Computed values

Compound, Symmetry, System, Method, Remark, Result, experiment
CdCoO3, P4/mmm, initially P4/mbm, DFT-PBEsol, -, magnetic moment 0.46 μB per atom, -
Na3H6NbO7, R3, -, MACE-MPA-0 (machine-learned potential), -, volume 10.5 Å³/atom, -
Ba3SnTi2O9, P4/mmm, "biaxial ε∥ = +1%, (100) plane", DFT-PBE, -, volume 13.7 Å³/atom, -
MnNiPt2O6, Pbam, -, PBE+U, -, a 7.030 Å; unit cell dimension b 9.974 Å; c-axis lattice parameter 3.228 Å, -
elemental tin, I4/mmm, -, DFT-PBEsol, -, volume 37.5 Å³/atom, Sn (I41/amd): volume 27.05 Å³/atom (diffraction)
ordered In0.25Sc0.375Al0.375N, Pm, -, DFT-PBEsol, -, mh* (harmonic average over directions) 0.656 mₑ, -
Co3Pd3Ni2, Pmm2, -, PET-OMat-S (machine-learned potential), -, formation energy from the elements 0.05 eV/atom, -
ordered ZrW0.5Mo0.5N2, Cm, -, DFT-r2SCAN, -, volume 11.1 Å³/atom, -
A-type Pr2O3, P-3m1, -, DFT-PBE, -, calculated bandgap 0.00 eV, "optical gap 3.9 eV (at an unstated temperature, on a single crystal)"
B1 lithium chloride, -, -, LDA (VWN), -, calculated bandgap 6.23 eV, "band gap 9.5 eV (NaCl structure, approximate value)"
Ru2PdPtSi2, P-6m2, -, MACE-MPA-0 (machine-learned potential), -, min. optical phonon freq. at Γ (imag. as negative) -119.7 cm^-1, -
manganese selenophosphate, -, "nanosheet, with the lattice vectors of MnPS3", DFT-PBE, -, work function 4.60 eV, -
ordered Sn0.5Ge0.5, F-43m, "biaxial ε∥ = -3%, (001) plane", PET-OMAD-S (machine-learned potential), -, volume 27.7 Å³/atom, -
CaCl2-type calcium dibromide, Pnnm, -, PET-OMat-S+D3(BJ) (machine-learned potential), -, volume 32.0 Å³/atom, volume 32.74 Å³/atom (diffraction)
Ga2AlP3, I-4m2, -, GFN1-xTB (tight binding), -, volume 22.1 Å³/atom, -
hexagonal cadmium(II) telluride, -, -, revPBE, -, min. optical phonon freq. at Γ (imag. as negative) 29.13 cm^-1, -
YGa4N5, Immm, -, AM05, -, mh* (harmonic average over directions) 0.293 mₑ, -
cubic strontium hafnium oxide, -, -, DFT-PBEsol, -, me* 0.46 mₑ, -
ordered W0.5Mo0.5SSe, P-6m2, uniaxial [1-100] strain of +0.5%, DFT (LDA), -, mh* (harmonic average over directions) 0.696 mₑ; elastic strain energy 0.310 meV atom⁻¹; axial stress under uniaxial loading (tensile positive) 1.082 GPa, -
SiGe2N4, P21/m, "+1.5% biaxial strain in the (001) plane, other dimensions held", DFT-PBEsol, -, elastic strain energy 7.182 meV atom⁻¹; average of the two in-plane principal stresses (tension taken as positive) 6.962 GPa, -
nickeline (nickel monoarsenide), P63/mmc, at 10 gigapascals, DFT-PBEsol, doubtful, average Fermi velocity 5.881 10⁵ m/s, -
hcp elemental magnesium, P63/mmc, "biaxial ε∥ = -2.4%, (11-20) plane", DFT-PBEsol, -, min. optical phonon freq. at Γ (imag. as negative) 130.4 cm^-1, -
K2TaVS6, P4/mmm, -, DFT (LDA), -, formation energy from the elements -1.00 eV/atom, -
ordered Ta1.5Nb0.5TiC3, Pm, -, SCAN, -, density of electronic states g(E) within roughly 0.4 eV on either side of the Fermi level 0.303 states/eV per atom, -